Li3Cl2I(100) (I4/mmm), thickness t = 5.8 Å | PET-OMAD-S (machine-learned potential) (remark: doubtful: the cell's symmetry or starting geometry may have kept it from a lower structure) | surface energy 0.27 J/m^2
WS2 (P63/mmc), 2D slab, 2 ML | LDA | conduction band minimum below the vacuum level 4.20 eV [experimental value: WS2 (R3m): electron affinity = 3.62 eV (film, 1 layer, inverse photoemission with UPS)]
ordered NiSe0.5Te0.5 (P4mm), 2D slab, 1 monolayer | SevenNet-l3i5 (machine-learned potential) (remark: doubtful: it includes the strain energy of another functional's geometry) | E_form -0.16 eV atom⁻¹
rock-salt AlN(110), thickness t = 21.5 Å | r2SCAN | calculated E_gap 1.66 eV [experimental value: bulk AlN (2H, P63mc): band gap = 6.2 eV (direct)]